Calculated properties

chalcopyrite NaPN2 / PBE0@PBE / calculated band-gap energy: 6.89 eV
GaInAsSb (P3m1), +0.75% biaxial strain in the (0001) plane / PET-OMAD-S (machine-learned potential) / ΔE vs. the undeformed cell: 0.906 meV atom⁻¹ / mean in-plane stress (negative in compression): 0.696 GPa
InGa3O6 (Cm) / GFN1-xTB (tight binding) / volume per atom: 11.9 A^3/atom
K2SnTe3 (Cmce), (010) biaxial strain, ε = -1.5% / PBE+D3 / ΔE vs. the undeformed cell: 1.885 meV atom⁻¹ / mean in-plane stress (negative in compression): -0.569 GPa
tetragonal SrZrO3 (I4/mcm), under uniaxial strain of -2% in the [110] direction / DFT (PBE) / volume per atom: 14.0 A^3/atom; vs experimental value: unstrained SrZrO3 (Pnma): volume 13.79 Å³/atom (diffraction)
CeAsO (P4/nmm) / DFT (r2SCAN) (remark: doubtful: the cells may be in different spin or electronic states, so their differences needn't come from the stated change) / net spin moment: 0.30 μB/atom
Nb2TiHfO8 (Pmmm) / LAK / net spin moment: 0.16 μB/atom
ScB3O6 (C2) / DFT (PBE) / bulk modulus K: 85 GPa
Al3P2As (Pmm2) / DFT (PBE) / lowest q = 0 optical phonon frequency ν_opt (minus sign if imaginary): 76.00 cm-1
MgZnIn4O8 (F-43m), (001) biaxial strain, ε = -1% / DFT (PBE) / volume per atom: 13.1 A^3/atom
rock-salt ScN, at a pressure of 15 GPa / DFT (LDA) / volume per atom: 10.2 A^3/atom; vs experimental value: ScN (Fm-3m) at ambient pressure: volume 10.94 Å³/atom (diffraction)
Co2Ni2Al3 (R-3m), (0001) biaxial strain, ε = -1.2% / DFT (PBEsol) (remark: doubtful) / net spin moment: 0.41 μB/atom